Simulation summary

SevenNet-0 (machine-learned potential) run on CrIr2 (space group I4/mmm) finished: B0 = 278 GPa
r2SCAN+D3(BJ) run on SiSSe (space group P21/c), uniaxial [001] strain of +2%, laterally clamped finished: strong-absorption onset (α = 10 μm⁻¹) = 3.795 eV, reflectance at 589 nm = 17.66 %, refractive index at 589 nm = 2.450, extinction coefficient κ (λ = 589 nm) = 0.000, refractive index at 193 nm = 2.469, extinction coefficient κ (λ = 193 nm) = 1.541
LDA run on SnHfS3Te (space group P3m1), fixed SnPtS3Te cell finished: average DOS within approximately ±0.2 eV of the Fermi level = 0.295 states/eV per atom
PBEsol run on MnFeCo2Ge2 (space group Pmc21) finished: total magnetic moment per atom = 0.99 μB per atom
PBEsol run on NaAs3O4Br2 (space group Amm2), fixed NaSb3O4Br2 cell finished: calculated minimum vertical band gap = 1.273 eV
GLLB-SC run on Rb2GeClBr5 (space group I4mm), +0.8% biaxial strain parallel to (001) finished: calculated VBM–CBM gap = 2.40 eV
HLE17 run on BaVSSe2 (space group Amm2), spins ferromagnetic finished: average DOS within approximately ±0.2 eV of the Fermi level = 0.400 states/eV per atom, near-EF spin polarization = 91.89 %, largest on-site spin moment = 1.932 Bohr magnetons
PBEsol+DMFT run on silver chromium thiophosphate (space group P2/c), uniaxial [001] strain of -1.2% (remark: not the ground state) finished: maximum long-time d-shell magnetic moment in the paramagnetic phase = 3.127 Bohr magnetons, largest instantaneous d-shell magnetic moment = 3.337 Bohr magnetons
HSE06 run on CsAl5S8 (space group C2/m) finished: calculated minimum vertical band gap = 3.372 eV
optB88-vdW run on Sr2Cu2Al (space group R-3m), +2.4% biaxial strain in the (0001) plane, other dimensions held finished: average DOS within approximately ±0.2 eV of the Fermi level = 0.677 states/eV per atom
MACE-MPA-0+D3(BJ) (machine-learned potential) run on C10H6B2F4N4 (space group C2/m), at 6 GPa finished: minimum optical phonon frequency ω_min at the Γ point (imaginary modes negative) = -79.31 1/cm
HSE06+D3 run on C8H12S4 (space group P-1), under 1 GPa pressure (remark: doubtful) finished: harmonic average of the effective mass of holes over crystal directions = 1.980 m0
PET-MAD-S 1.6 (machine-learned potential) run on BaAg2ZnSb (space group Imm2) finished: B0 = 50 GPa
PET-OMat-S (machine-learned potential) run on Cu2CoPbSe4 (space group I-42m) (remark: without LO-TO splitting) finished: highest-frequency Γ mode without LO–TO splitting = 246 1/cm
PET-OMAD-S+D3(BJ) (machine-learned potential) run on scheelite-type lutetium orthovanadate (space group I41/a), +1.6% biaxial strain parallel to (001) finished: volume per atom = 11.3 Å3/atom [experiment: unstrained LuVO4 (I41/amd): volume 12.80 Å³/atom (298 K, diffraction)]
rev-vdW-DF2 run on PtTe2 (space group P63mc) finished: average DOS within approximately ±0.2 eV of the Fermi level = 0.404 states/eV per atom
HSE06+D3(BJ) run on C4H12Br6O4Ta2 (space group P-1), under 1 GPa pressure finished: calculated VBM–CBM gap = 3.58 eV
OFR2 run on copper(II) selenide (space group C2/m) finished: volume per atom = 17.4 Å3/atom [experiment: CuSe (P63/mmc): volume 19.31 Å³/atom (diffraction)]
HSE06@PBE run on sodium hexachlorostannate (space group Fm-3m) finished: calculated minimum vertical band gap = 3.675 eV
SCAN+rVV10 run on Ga4SeS3 (space group C2/m), C2/m order with 50% unlike pairs (remark: doubtful: it includes the strain energy of another functional's geometry) finished: formation energy from the elements = -0.72 eV/atom
HSE06 run on Be2CuInTe4 (space group I-42m) finished: B0 = 55 GPa
HSE06 run on Rb2PdNiH6 (space group P-3m1) finished: single-crystal elastic constant C33 = 136.0 GPa, single-crystal elastic constant C44 = 4.20 GPa, Voigt-Reuss-Hill Poisson ratio ν_VRH = 0.302, longitudinal wave velocity of the polycrystalline aggregate = 3.323 km s⁻¹, shear sound speed (polycrystalline) = 1.771 km s⁻¹, ΘD (elastic) = 237.1 K
HISS run on Nb2Mo5 (space group C2/m), -3% biaxial strain parallel to (001) finished: volume per atom = 15.4 Å3/atom
PBEsol run on orthorhombic AgCNS (space group Pnnm) finished: harmonic average of the effective mass of holes over crystal directions = 0.772 m0, median ħω of optical transitions = 5.920 eV
MACE-MPA-0 (machine-learned potential) run on FeCo2Pt3 (space group Cm) (remark: doubtful; without LO-TO splitting) finished: highest-frequency Γ mode without LO–TO splitting = 245 1/cm
mTASK run on Cd3HgTe4 (space group Fmm2), uniaxial [110] strain of +1.5% finished: calculated VBM–CBM gap = 1.30 eV [experiment: Cd0.75Hg0.25Te (alloy, F-43m): optical gap 1.15 eV (film, electrodeposited as x = 0.72, annealed at 300 C with Hg loss, optical absorption)]
PBEsol run on Rh2Al2Sn (space group P-3m1) finished: volume per atom = 16.6 Å3/atom
vdW-DF2 run on ZrW2TaC4 (space group C2/m) (remark: doubtful: the cell's symmetry or starting geometry may have kept it from a lower structure) finished: formation energy from the elements = -0.30 eV/atom
r2SCAN run on Cu2HgSnTe4 (space group Ama2) finished: volume per atom = 30.3 Å3/atom
HSE06+D3 run on beta-indium monoselenide, under 0.5 GPa pressure finished: minimum optical phonon frequency ω_min at the Γ point (imaginary modes negative) = 10.50 1/cm
r2SCAN run on MgAs2 (space group Cmce) finished: formation energy from the elements = -0.39 eV/atom
HSE06 run on La2YMn4Sn4 (space group Immm) (remark: not the ground state) finished: calculated VBM–CBM gap = 0.00 eV